compound & space group & system & theory & remark & calculated smallest direct gap [eV] & lab value \\
\hline
monoclinic GeSi2N4 & Pm & -1% [010] uniaxial strain & MS2 & - & 4.256 & - \\
trigonal WMoS3Se & P3m1 & +1% (0001) biaxial strain & GFN1-xTB (tight binding) & - & 1.474 & - \\
tetragonal GeZnO2 & P4mm & under 6 GPa & rev-vdW-DF2 & - & 1.424 & - \\
tetragonal MgScSe2I & I-4m2 & +0.75% shear, axes [001] and [100] & HSE06 & - & 2.773 & - \\
wurtzite AlN & P6_3mc & +2.25% shear, axes [0001] and [1-100] & HSE06 & - & 5.678 & unstrained AlN (wurtzite, P63mc): band gap = 6.2 eV (300 K, direct) \\
ZrSi2O6 & C222 & +4.5% biaxial strain in the (001) plane & PBE & - & 5.046 & - \\
CsCu2Br3 & Cmcm & at 1 GPa & PBEsol & - & 1.463 & CsCu2Br3 (Cmcm) at ambient pressure: optical gap = 3.89 eV (powder, photoluminescence excitation peak at room temperature) \\
monoclinic HgNBr & P2_1/c & under 4 GPa & AM05 & - & 0.933 & - \\
CsO & Immm & +2% uniaxial strain along [001] & HSE06@PBE & - & 3.476 & - \\
orthorhombic Ta2O5 & Cmmm & - & HSE06@PBE & - & 4.528 & Ta2O5 (Amm2): band gap = 4.0 eV (powder, diffuse reflectance) \\
Pb3In2O6 & I4/mmm & - & r2SCAN & - & 1.627 & - \\
ferroelectric NaNO2 & - & +3% shear, axes [001] and [100] & PBEsol & - & 2.519 & unstrained NaNO2 (Imm2): optical gap = 3.14 eV (single crystal, 298 K, approximate, optical absorption edge) \\
trigonal PbSiP2 & P3m1 & - & PBE0@PBE & - & 2.192 & - \\
rock-salt AgCl & Fm-3m & - & r2SCAN & - & 3.381 & smallest direct gap = 5.1 eV (roughly, at an unstated temperature, from the absorption edge) \\
monoclinic La2Lu2N3F3 & Pm & - & HSE06@PBE & - & 3.258 & - \\
GaSe & - & nanosheet & PBE & - & 1.922 & - \\
InOOH-type HScO2 & - & - & B3LYP & - & 6.597 & - \\
rhombohedral Al2SeS & R3m & - & GW (G0W0 from PBEsol) & - & 3.355 & - \\
tetragonal Ca4CCl4 & I4/mmm & - & PBE & - & 0.852 & - \\
rhombohedral AgBiS2 & R-3m & - & PBEsol & - & 1.111 & - \\
tetragonal ScAlN2 & P4/mmm & - & PW91 & - & 0.755 & - \\
cubic TlBr & Pm-3m & lattice parameters set to TlI values & PBE0 & - & 3.458 & unstrained TlBr (CsCl structure, Pm-3m): smallest direct gap = 3.02 eV (4.2 K, X6+ to X6-) \\
MgGeO3 & C2/m & - & PBE0 & - & 5.223 & MgGeO3 (Pbca): optical gap = 5.68 eV (polycrystal, 295 K, diffuse reflectance) \\
orthorhombic tridymite (SiO2) & C222_1 & -2.4% [100] uniaxial strain & PBE & - & 5.579 & unstrained SiO2 (P42/mnm): optical gap = 8.75 eV (single crystal, 290 K, optical absorption threshold) \\
tetragonal CaPbTi2O6 & P4/mmm & - & PBE0 & - & 3.480 & - \\
cubic SrTiO3 & Pm-3m & - & GW (G0W0 from PBE) & - & 3.762 & smallest direct gap = 3.75 eV (perovskite, ellipsometry) \\
Li5SbO5 & C2/m & - & r2SCAN & - & 4.019 & - \\
monoclinic GeSi2O6 & C2 & +1.5% shear, axes [100] and [010] & HSE06@PBE & - & 6.670 & - \\
orthorhombic HfO2 & Pca2_1 & +2.4% (010) biaxial strain & HSE06@PBE & - & 6.421 & unstrained HfO2 (monoclinic, P21/c): smallest direct gap = 5.61 eV (powder, 300 K, diffuse reflectance) \\
YH & - & nanosheet & PBEsol+SOC & doubtful: the gap is so narrow that the bands may be crossed or inverted & 0.051 & - \\
SrSnO2 & P21/m & +1.5% shear strain between [001] and [010] & PBE & - & 1.927 & - \\
In5GaSe6 & - & nanosheet & HSE06@PBE & - & 2.203 & - \\